Simulation summary

When the (110) facet of MgLiBi (space group F-43m) (slab thickness = 11.6 Å) is calculated with GGA-PBE (remark: doubtful: the cells may differ in a second way, such as a distortion that only some of them made, so their differences needn't come from the stated change), the mean nearest-neighbour distance is 2.860 Å, the geometric slab thickness excluding atomic radii is 10.37 Å and the separation of the closest pair of atoms is 2.702 Å.

We ran SevenNet-l3i5 (machine-learned potential) on the (001) facet of Sc2AlN3 (space group I4/mmm) (slab thickness = 19.6 Å) and found that its specific surface energy is 0.8 J/m2.

We ran WC on an atomically thin sheet of MgCdCl4 (space group C2/m) (1 ML) (remark: doubtful: it includes the strain energy of another functional's geometry) and found that its formation enthalpy is -1.5 eV atom⁻¹.

We ran vdW-DF-cx on a Li-on-Pb substitution (site 3 of 3) in Pb3ZrTi2O9 (space group P4mm) (sublattice concentration 1/6) (remark: doubtful: it includes the strain energy of another functional's geometry) and found that its substitutional energy is 0.5 eV.

We ran GGA-PBE on the (001) surface of MnGe (space group P213) (9.4 Å film) and found that its net spin moment is 1.1 μB/atom.

Experiment gives TiO2 (rutile, P42/mnm) an electron affinity of 4 eV. When the (100) facet of baddeleyite TiO2 (slab thickness = 9.4 Å) is calculated with rev-vdW-DF2, the electron affinity χ is 5.5 eV.

We ran MACE-MPA-0+D3(BJ) (machine-learned potential) on Sn3SSe5 (space group Cm) (remark: without LO-TO splitting) and found that its highest phonon wavenumber at q = 0 (without LO–TO splitting) is 275 cm⁻¹.

When a neutral In monovacancy in Cu2InGaO4 (space group C2/m) (32-atom host supercell, chemical potentials taken from the elemental phases) is calculated with GGA-PBEsol, the formation energy is 4.8 eV.

We ran RPBE on the (11-20) facet of Pb2SSe (space group R-3m) (slab thickness = 8.6 Å) (remark: doubtful: it includes the strain energy of another functional's geometry) and found that its specific surface energy is 0.1 J/m2.

When SrPbZrTiO6 (space group Pm) is calculated with GGA-PBEsol (remark: doubtful: it includes the strain energy of another functional's geometry), the formation enthalpy is -2.9 eV atom⁻¹.

When AlInGa2Sb3As (space group Pm) is calculated with PET-MAD-S 1.6 (machine-learned potential), the Hill-averaged shear modulus G_H is 27.23 GPa, the modulus of elasticity (Hill average) is 69.00 GPa, the highest Gamma-point phonon wavenumber of the calculated cell is 337.3 cm⁻¹ and the alloy formation enthalpy from the Pm parent compounds AlInGa2Sb4 and AlInGa2As4 is 33.16 meV atom⁻¹.

We ran LDA on WMoTe4 (space group Pmn2_1) and found that its density of electronic states g(E) within roughly 0.4 eV on either side of the Fermi level is 0.323 states/eV per atom.

We ran GGA-PBE on the (100) facet of Hf4AgIn (space group C2/m) (slab thickness = 5.8 Å) and found that its density of electronic states g(E) within roughly 0.2 eV on either side of the Fermi level is 2.479 states/eV per atom.

When a N-on-O substitution (site 2 of 3) in GeSi3O8 (space group C2/m) (4.17% N substitution) is calculated with LDA, the calculated largest spacing between adjacent energy levels near the Fermi level is 2.737 eV and the calculated energy of the lowest unoccupied state relative to the highest occupied state is 0.751 eV.

We ran RPBE on the (100) facet of SnSi2 (space group I4_1/amd) (8.2 Å film with H-terminated surfaces) and found that its electron affinity χ is 3.5 eV.

When the (110) facet of fluorite-type LaH2 (slab thickness = 7.9 Å) is calculated with GGA-PBE, the density of electronic states g(E) within roughly 0.2 eV on either side of the Fermi level is 0.312 states/eV per atom.

We ran GGA-PBEsol on SnSi2Ge3 (space group P3m1) (remark: doubtful) and found that its density of electronic states g(E) within roughly 0.2 eV on either side of the Fermi level is 0.061 states/eV per atom.

We ran HSE06 on a sheet of InGaSe2 (space group P3m1) (2 layers) and found that its calculated lowest direct bandgap is 1.895 eV.

When a neutral Cd monovacancy (site 1 of 2) in MgCdZnO3 (space group Cm) (36-atom host supercell, chemical potentials taken from the elemental phases) is calculated with GGA-PBE, the formation energy is 4.3 eV.

When the (11-20) facet of Zn2SSe (space group P3m1) (slab thickness = 3.9 Å) is calculated with HSE06@PBE, the calculated lowest direct bandgap is 4.025 eV.

We ran PBE0@PBE on Ga4Te3S (space group Cm) and found that its calculated energy band gap is 1.6 eV.

In experiments on HfO2 (P21/c), the volume is 11.53 Å³/atom (diffraction). When ferroelectric orthorhombic HfO2 is calculated with MACE-MPA-0+D3(BJ) (machine-learned potential), the V/N is 11 Å³ per atom.

Experiment gives InGaO3 (β-Ga2O3 type, C2/m) a band gap of 3.3 eV (approximate). We ran PBE0@PBE on InGaO3 (space group Cm) and found that its calculated largest spacing between adjacent energy levels near the Fermi level is 3.444 eV and its calculated energy of the lowest unoccupied state relative to the highest occupied state is 3.444 eV.

We ran PBE+D3(BJ) on a neutral S monovacancy (next to 3 Ta) in TaNbS4 (space group P6_3/mmc) (36-atom host supercell, chemical potentials taken from the elemental phases) and found that its formation energy is 3.2 eV.